First-principles data

3R-niobium(IV) sulfide was studied in PBE, where its density of states N(E) averaged over approximately EF ± 0.2 eV equals 0.851 states/eV per atom and its avg. Fermi velocity vF equals 2.529 10⁵ m/s.
Mo4SeTe7 in P3m1, no. 156 was studied in rev-vdW-DF2, where its average volume per atom equals 24.7 Å3/atom.
CaB6 (calcium boride) in Pm-3m, no. 221 was studied in PET-OMAD-S (machine-learned potential), where its G_VRH equals 73.48 GPa, its polycrystalline Young's modulus (Hill) equals 188.0 GPa, its elastic stiffness c11 equals 403.9 GPa, its elastic stiffness c12 equals 10.95 GPa, its elastic stiffness c44 equals 32.54 GPa and its isotropic Poisson ratio (VRH) equals 0.279. Experiment gives it a Young's modulus of 451 GPa (CaB6 type).
the Ba-Pt-Al compound BaPtAl in P-6m2, no. 187 (lattice fixed to that of BaPtSb) was studied in RPBE, where its density of states N(E) averaged over approximately EF ± 0.2 eV equals 0.764 states/eV per atom and its avg. Fermi velocity vF equals 4.302 10⁵ m/s.
Within MACE-MPA-0 (machine-learned potential), the Co-Ag compound CoAg in P4/nmm, no. 129 is found to have a min. optical phonon freq. at Γ (imag. as negative) of 74.66 cm-1.
Ru2Cl3Br3 in Amm2, no. 38 was studied in BLYP, where its density of states N(E) averaged over approximately EF ± 0.2 eV equals 0.750 states/eV per atom.
ReO3-type tungstia (uniaxial [001] strain of +2%) was studied in HSE06@PBE, where its theoretical Eg equals 2.10 eV. When unstrained WO3 (P21/c) is measured, the band gap is 2.6 eV.
Within PBEsol, InGaScAlO6 in R3, no. 146 (uniaxial [0001] strain of +0.5%) is found to have an average volume per atom of 10.6 Å3/atom.
HfTiO4 (hafnium titanate) in Pmn2_1, no. 31 (+2.25% isotropic strain within the (001) plane) was studied in PBEsol, where its theoretical Eg equals 3.30 eV. Experimentally, HfTiO4 (orthorhombic, Pbcn) has an optical gap of 3.42 eV (film, annealed, indirect allowed transition, XPS Hf:Ti 0.38:0.62, optical absorption).
B20 manganese silicide in P2_13, no. 198 (under biaxial strain of -1.5% in the (001) plane, other dimensions fixed) was studied in vdW-DF-cx, where its density of states N(E) averaged over approximately EF ± 0.2 eV equals 0.699 states/eV per atom, its spin polarization near the Fermi level equals -37.19 % and its maximum site-projected spin moment equals 0.945 Bohr magnetons. Experiment gives unstrained MnSi (cubic B20, P213) an ordered moment of 0.4 μB (for Mn, 0 K).
MnFe2Ni9 in P4/mmm was studied in MACE-MPA-0 (machine-learned potential), where its B0 equals 201 GPa.
lead magnesium oxide (PbMgO2) in P4/nmm, no. 129 was studied in MACE-MPA-0 (machine-learned potential) (remark: doubtful: it relaxed to a cell whose proportions differ from the given one's by over 8%), where its E_f equals -1.72 eV atom⁻¹.
Within PET-OMat-S (machine-learned potential), hafnium titanium nitride (HfTiN2) in P4/mmm, no. 123 (at 2 GPa) is found to have a min. optical phonon freq. at Γ (imag. as negative) of 196.0 cm-1.
beta-trigermanium tetranitride in P6_3/m, no. 176 (uniaxial [0001] strain of -1.5%) was studied in PBE, where its electron effective mass m* equals 0.22 m_0.
In3AlN3Sb in Pmm2, no. 25 was studied in PET-OMat-S (machine-learned potential), where its average volume per atom equals 18.5 Å3/atom.
Mg2GeSiN4 in Pc, no. 7 (uniaxial [001] strain of +0.75%) was studied in PBE, where its energy relative to the unstrained structure equals 0.418 meV per atom and its stress along the uniaxial loading direction (positive for tension) equals 1.666 GPa.
LaBi (lanthanum monobismuthide) in Fm-3m, no. 225 was studied in PBEsol, where its average volume per atom equals 35.2 Å3/atom.
ZrTi2Pb2Sn2 in Fmmm was studied in PET-MAD-S 1.6 (machine-learned potential), where its average volume per atom equals 22.8 Å3/atom.
GaAlBP3 in C222_1, no. 20 (strained +1.5% in shear between [010] and [001]) was studied in PBE, where its direction-averaged hole mass mh (harmonic mean) equals 0.318 m_0, its energy relative to the unstrained structure equals 0.998 meV per atom and its shear stress equals 1.232 GPa.
Within LDA, Mo4Se7Te in Pm, no. 6 (+3% isotropic strain within the (001) plane) is found to have an electron effective mass m* of 0.69 m_0.
cubic perovskite strontium cobaltate in Pm-3m, no. 221 ((110)-layered antiferromagnetic order) was studied in AM05 (remark: doubtful: it includes the strain energy of another functional's geometry), where its relative energy (reference: run with ferromagnetic initial moments) equals 212.1 meV per Co atom.
Within PBE, lithium cobalt carbide (LiCo3C) in Pm-3m, no. 221 is found to have a min. optical phonon freq. at Γ (imag. as negative) of 129.5 cm-1.
Within PBEsol+D3(BJ), Cd2HgS2Se in Cm, no. 8 (remark: without LO-TO splitting) is found to have a top zone-centre optical mode of 316 cm-1.
ruthenium iron silicide (RuFeSi4) in R-3m, no. 166 was studied in revPBE, where its theoretical Eg equals 0.00 eV.